{"compound": "mercury chromium selenide", "space_group": "Fd-3m", "method": "HSEsol", "computed least direct gap [eV]": 0.51, "lab value": "band gap 0.3 eV (20 K, ARPES)"}
{"compound": "Zn2P2S6", "space_group": "C2/m", "method": "DFT-LDA", "lattice constant a [Å]": 5.850, "lattice constant b [Å]": 10.135, "lattice constant c [Å]": 6.586, "cell angle β [degrees]": 107.02, "lab value": "a = 5.98, b = 10.347, c = 6.806 Å (295 K, powder XRD, on the paper's own axes)"}
{"compound": "CdCl2-type cobalt chloride", "system": "geometry from r2SCAN+U with rVV10 dispersion", "method": "r2SCAN+U+rVV10 with independent particles and r2SCAN+U+rVV10's gap, at 589 nm", "refractive index": 2.01, "birefringence": 0.0844, "lab value": "refractive index 1.51 (at 630 nm)"}
{"compound": "AuBe5-type ZrNi5", "space_group": "F-43m", "method": "revTPSS", "spin moment of Zr [μB]": 0.02, "spin moment of Ni [μB]": 0.36}
{"compound": "B1 sodium bromide", "method": "AM05", "elastic constant C33 [GPa]": 37.2, "elastic constant C44 [GPa]": 9.3, "elastic constant C66 [GPa]": 9.3, "lab value": "C44 9.7 GPa (rock-salt, single crystal, 293 K)"}
{"compound": "Heusler Co2MnSn", "method": "r2SCANh", "volume [Å³/atom]": 14.1, "lab value": "volume 13.57 Å³/atom (diffraction)"}
{"compound": "delta-molybdenum mononitride", "space_group": "P6_3mc", "method": "r2SCAN+D3", "magnetic moment [μB/atom]": 0.00}
{"compound": "B2 LaAg", "method": "HSE06+D3", "isotropic shear modulus [GPa]": 21.8, "isotropic Young's modulus [GPa]": 58.2, "isotropic Poisson's ratio": 0.336, "elastic constant C11 [GPa]": 77.2, "elastic constant C12 [GPa]": 50.2, "elastic constant C13 [GPa]": 50.2, "lab value": "C11 60.3 GPa (270 K, elastic constant measurement), C12 43.2 GPa (270 K, elastic constant measurement)"}
{"compound": "Na3Si17", "space_group": "Fd-3m", "method": "r2SCAN+D3", "formation energy [eV/atom]": -0.01}
{"compound": "hübnerite (manganese tungstate)", "method": "PBEsol, harmonic, on the crystal relaxed again in that", "remark": "without LO-TO splitting", "highest zone-center phonon [cm-1]": 779, "lab value": "highest zone-centre phonon 885 cm⁻¹ (Raman and IR spectroscopy)"}
{"compound": "USi3", "space_group": "Pm-3m", "method": "r2SCAN0", "volume [Å³/atom]": 16.6, "lab value": "volume 16.44 Å³/atom (diffraction)"}
{"compound": "fluorite cadmium fluoride", "space_group": "Fm-3m", "method": "r2SCAN0", "bulk modulus [GPa]": 118, "lab value": "bulk modulus 105.4 GPa (fluorite, 295 K, adiabatic, ultrasonic pulse)"}
{"compound": "Rb2CuVS4", "space_group": "Fddd", "method": "MS2", "formation energy [eV/atom]": -1.09}
{"compound": "LaPd2As2", "space_group": "I4/mmm", "method": "optB86b-vdW", "volume [Å³/atom]": 19.4}
{"compound": "Pd2Al", "space_group": "Pnma", "system": "on the r2SCAN structure", "method": "RPA", "cohesive energy [eV per atom]": 4.31}
{"compound": "Pb2(VO)3(SeO3)5", "space_group": "Pnma", "method": "HSE06, corrected for spin-orbit coupling", "computed band gap [eV]": 3.95, "lab value": "Pb2(VO)3(SeO3)5 (orthorhombic): band gap 3.14 eV"}
{"compound": "sodium chloride", "method": "DFT-LDA", "elastic constant C33 [GPa]": 70.5, "elastic constant C44 [GPa]": 12.9, "elastic constant C66 [GPa]": 12.9, "lab value": "C44 12.8 GPa (293 K), C66 12.8 GPa (single crystal)"}
{"compound": "monoclinic indium niobate", "method": "revPBE+D3", "lattice constant a [Å]": 4.871, "lattice constant b [Å]": 5.835, "lattice constant c [Å]": 5.171, "cell angle β [degrees]": 91.00, "lab value": "a = 4.836, b = 5.771, c = 5.144 Å (powder X-ray diffraction, on the paper's own axes)"}
{"compound": "zinc selenide", "method": "DFT (PBE)", "formation energy [eV/atom]": -0.71, "lab value": "formation enthalpy -163 kJ/mol (298 K)"}
{"compound": "P-phase NaNbO3", "space_group": "Pbcm", "method": "vdW-DF2", "lattice constant a [Å]": 5.607, "lattice constant b [Å]": 5.702, "lattice constant c [Å]": 15.725, "lab value": "a = 3.915 Å (perovskite, on the paper's own axes)"}
{"compound": "orthorhombic SiSe2", "space_group": "Ibam", "method": "HSEsol", "formation energy [eV/atom]": -0.52, "lab value": "formation enthalpy -180 kJ/mol (298 K, thermochemical tables)"}
{"compound": "Cr5Si3", "space_group": "I4/mcm", "method": "r2SCAN0", "magnetic moment [μB/atom]": 1.29}
{"compound": "lithium molybdate", "space_group": "R-3", "method": "r2SCAN+D3", "volume [Å³/atom]": 13.2, "lab value": "volume 13.49 Å³/atom (150 K, diffraction)"}
{"compound": "Ag2MoO4", "space_group": "Fd-3m", "method": "HSE06+D3", "remark": "D3 may have made this false", "highest phonon at Γ with LO-TO splitting [cm⁻¹]": 925}
{"compound": "TiFe", "space_group": "Pm-3m", "method": "DFT (PBEsol)", "isotropic shear modulus [GPa]": 103, "isotropic Young's modulus [GPa]": 266, "isotropic Poisson's ratio": 0.290, "elastic constant C11 [GPa]": 418, "elastic constant C12 [GPa]": 108, "elastic constant C13 [GPa]": 108, "lab value": "C11 310 GPa (B2 (CsCl type), ultrasonic resonance and velocity), C12 86 GPa (B2 (CsCl type), ultrasonic resonance and velocity)"}
{"compound": "Ag2In2GeSe6", "space_group": "Cc", "method": "vdW-DF2", "lattice constant a [Å]": 13.413, "lattice constant b [Å]": 7.909, "lattice constant c [Å]": 13.376, "cell angle β [degrees]": 109.52, "lab value": "a = 12.692, b = 7.492, c = 12.644 Å (on the paper's own axes)"}
{"compound": "B1 sodium fluoride", "method": "r2SCAN0", "volume [Å³/atom]": 11.9, "lab value": "volume 12.49 Å³/atom (341 K, diffraction)"}
{"compound": "K2Au2SnS4", "space_group": "P-1", "method": "B3LYP", "formation energy [eV/atom]": -0.87}
{"compound": "TaNi3", "space_group": "P2_1/m", "method": "HSE06+D3", "volume [Å³/atom]": 11.5, "lab value": "TaNi3 (Pmmn): volume 12.22 Å³/atom (diffraction)"}
{"compound": "orthorhombic tantalum(V) nitride", "method": "DFT (PBEsol)", "remark": "the highest polar mode's", "TO phonon at Γ [cm⁻¹]": 840}
{"compound": "Sr-122", "space_group": "I4/mmm", "method": "r2SCAN+D4", "remark": "without LO-TO splitting", "highest zone-center phonon [cm-1]": 261, "lab value": "highest zone-centre phonon 264 cm⁻¹ (tetragonal ThCr2Si2 type, 300 K, polarized Raman scattering)"}
{"compound": "cubic cobalt(II,III) oxide", "method": "r2SCAN+D3", "remark": "D3 may have made this false", "isotropic shear modulus [GPa]": 89.0, "isotropic Young's modulus [GPa]": 237, "isotropic Poisson's ratio": 0.331, "elastic constant C11 [GPa]": 321, "elastic constant C12 [GPa]": 191, "elastic constant C13 [GPa]": 191, "lab value": "shear modulus 83.7 GPa (polycrystal, 295 K, resonant ultrasound spectroscopy), Young's modulus 219 GPa (polycrystal, 295 K, resonant ultrasound spectroscopy), Poisson's ratio 0.308 (polycrystal, 295 K, resonant ultrasound spectroscopy)"}